Tersoff (force field) predicts that SiC (No. 156) has a volume of 10.5 Å³/atom. Measurements on SiC (27-layer polytype, R3m) find a volume of 10.34 Å³/atom (diffraction).
PBEsol predicts that a (100) slab of Cd3STe2 (No. 119) (4.5 Å thick layer) has a theoretical smallest direct gap of 1.589 eV.
PBE gives a (11-20) slab of WTaN2 (No. 187) (8.7 Å thick layer) a surface energy of 2.04 J/m2.
PBE predicts that the point defect Ti_Hf in cubic Laves phase W2Hf (on 1 of 8 sublattice sites) has a lattice constant a of 7.600 Å, a mean distance from the doped site to its 16 nearest neighbours of 3.176 Å and a change in volume per atom of -0.676 %.
PBE predicts that the neutral point defect Cu_i in ZnCdO2 (No. 31) (32-atom simulation cell) has a theoretical widest gap near the Fermi level of 0.251 eV and a theoretical gap between filled and empty levels of 0.000 eV.
Stillinger-Weber (force field) predicts that Zn5S4Te (No. 119) has an elastic constant C44 of 23.87 GPa, a Poisson's ratio (Hill average) of 0.363, a longitudinal speed of sound in a polycrystal of 5.263 km/s, a transverse speed of sound in a polycrystal of 2.443 km/s and an elastic Debye temperature of 293.8 K.
SevenNet-l3i5 (machine-learned potential) gives NbZr2CN2 (No. 44) a volume of 12.1 Å³/atom.
PBE gives a (100) slab of alpha-PbO2 (No. 60) (10.1 Å thick layer) (remark: doubtful: it includes the strain energy of another functional's geometry) a surface energy of 1.13 J/m2.